DFT results

CoNiB2 [Amm2], at 4 GPa
functional: hybrid DFT (HSE06)
volume: 8 Å³ per atom

Cu2ZnSnSe3S [Cm]
functional: hybrid DFT (HSE06)
volume: 23 Å³ per atom

gray Se, at 6 GPa
functional: rev-vdW-DF2
volume: 22 Å³ per atom
measured: Se (P3121) at ambient pressure: volume = 27.26 Å³/atom (diffraction)

orthorhombic Cd2SnO4, +1.5% uniaxial strain along [001]
functional: DFT (r2SCAN)
volume: 13 Å³ per atom
measured: unstrained Cd2SnO4 (Pbam): volume = 12.51 Å³/atom (diffraction)